Calculated properties

G0W0@PBE gives BaSrTi2O6 [Fm-3m] (on the r2SCAN structure) a calculated direct band gap of 3.35 eV. In the lab, BaSrTi2O6 (alloy, Pm-3m) shows a smallest direct gap of 3.96 eV (film, optical transmittance).

HSE gives Co2MnO6 [C2/m] a calculated direct band gap of 2.40 eV.

r²SCAN+rVV10 gives CeAgBr4 [No. 10] a calculated direct band gap of 1.03 eV.

r²SCAN+U predicts that iron cobaltite (Co2FeO4) [No. 91] has a calculated direct band gap of 2.26 eV.

G0W0@r²SCAN, plus r²SCAN's shift by spin-orbit coupling gives LaCuOTe [P4/nmm] (on the r2SCAN structure) a calculated direct band gap of 2.25 eV. Experimentally, it has a band gap of 2.4 eV (powder, optical measurement).

evGW0 predicts that pyrochlore silver metaantimonate (on the r2SCAN structure) has a calculated direct band gap of 3.09 eV. Experimentally, AgSbO3 (Fd-3m) has a band gap of 2.3 eV (powder, spectroscopic ellipsometry).

GW (G0W0@r²SCAN) gives ErCuS2 [Pnma] (remark: 4f levels left out) a calculated direct band gap of 2.94 eV.

HSE predicts that K2CrNpSe4 [No. 10] has a calculated direct band gap of 0.45 eV.

GW (G0W0@r²SCAN) gives V2Mo2O11 [No. 166] a calculated direct band gap of 1.41 eV, a calculated band gap with SOC of 1.39 eV and a calculated minimum vertical band gap in the presence of SOC of 1.39 eV.

GW (G0W0@r²SCAN) predicts that CuIn5Se4S4 [No. 111] has a calculated direct band gap of 1.29 eV, a calculated band gap with SOC of 1.28 eV and a calculated minimum vertical band gap in the presence of SOC of 1.28 eV. As measured, CuIn5Se4S4 (phase not stated) has a band gap of 1.3 eV (film, spray-pyrolysed).

GW (G0W0@r²SCAN) predicts that TlVO3 [Pbcm] has a calculated direct band gap of 4.67 eV, a calculated band gap with SOC of 4.57 eV and a calculated minimum vertical band gap in the presence of SOC of 4.65 eV.

GW (G0W0@r²SCAN) predicts that BiCuO2 [No. 12] has a calculated direct band gap of 2.51 eV, a calculated band gap with SOC of 1.92 eV and a calculated minimum vertical band gap in the presence of SOC of 2.32 eV.

GW (G0W0@r²SCAN) predicts that La3GaO6 [No. 36] has a calculated direct band gap of 6.05 eV, a calculated band gap with SOC of 5.89 eV and a calculated minimum vertical band gap in the presence of SOC of 6.03 eV.

G0W0@PBE gives ThOTe [P4/nmm] (on the r2SCAN structure) (remark: it relaxed far from the starting structure) a calculated direct band gap of 1.69 eV. In experiments on it, the optical gap is 1.45 eV (at an unstated temperature, by optical absorption, on a single crystal).

GW (G0W0@r²SCAN) predicts that sulvanite-type Cu3TaS4 [P-43m] has a calculated direct band gap of 3.56 eV, a calculated band gap with SOC of 3.07 eV and a calculated minimum vertical band gap in the presence of SOC of 3.53 eV. Measurements on it find a band gap of 2.75 eV (sulvanite).

HSE gives Ra2DyCu2CoO7 [No. 47] (remark: 4f levels left out) a calculated direct band gap of 1.69 eV.

HSE gives Cu3TiO4 [No. 12] a calculated direct band gap of 2.33 eV.

GW (G0W0@r²SCAN) predicts that BaZnPF [No. 129] has a calculated direct band gap of 1.59 eV.

GW (G0W0@r²SCAN) predicts that LuCuS2 [No. 156] has a calculated direct band gap of 3.10 eV, a calculated band gap with SOC of 2.58 eV and a calculated minimum vertical band gap in the presence of SOC of 3.09 eV.

HSE gives SrRhIrO6 [No. 149] a calculated direct band gap of 1.02 eV.

G0W0@HSE06 gives Bi6Cu3S10I [Pnma] (on the r2SCAN structure) a calculated direct band gap of 1.47 eV.

G0W0@r²SCAN predicts that lanthanum copper oxysulfide (LaCuOS) [No. 129] (on the r2SCAN structure) has a calculated direct band gap of 3.09 eV. Experiment gives it a band gap of 3.14 eV (tetragonal layered LaCuOS-type, powder, optical absorption edge).

GW (G0W0@r²SCAN) gives SrAg2GeS4 [No. 23] a calculated direct band gap of 2.17 eV, a calculated band gap with SOC of 1.74 eV and a calculated minimum vertical band gap in the presence of SOC of 2.17 eV. Measurements on SrAg2GeS4 (tetragonal Ag2BaGeS4 type, I-42m) find a band gap of 1.73 eV (powder, diffuse reflectance).

GW (G0W0@r²SCAN) predicts that VBO4 [No. 82] has a calculated direct band gap of 5.09 eV.

GW (G0W0@r²SCAN) predicts that CuGaTeS [No. 9] has a calculated direct band gap of 1.62 eV, a calculated band gap with SOC of 1.59 eV and a calculated minimum vertical band gap in the presence of SOC of 1.59 eV.

GW (G0W0@r²SCAN) gives CuPS3 [No. 136] a calculated direct band gap of 2.48 eV, a calculated band gap with SOC of 2.38 eV and a calculated minimum vertical band gap in the presence of SOC of 2.45 eV. Experimentally, it has a band gap of 2.2 eV (298 K, UV-vis diffuse reflectance).

G0W0@HSE06 gives NaBa2Cu3S5 [No. 12] (on the r2SCAN structure) a calculated direct band gap of 2.82 eV.

G0W0@r²SCAN gives lanthanum magnesium titanate (La2MgTiO6) [No. 14] (on the r2SCAN structure) a calculated direct band gap of 5.22 eV.

HSE gives Cs8Au3Br4 [No. 12] a calculated direct band gap of 0.53 eV.

HSE predicts that Li2FeBr4 [No. 65] has a calculated direct band gap of 3.92 eV.

r²SCAN predicts that KCu2(SO4)2(OH)2 [No. 12] has a calculated direct band gap of 0.77 eV.

HSE gives K2AmTeO6 [No. 225] a calculated direct band gap of 2.28 eV.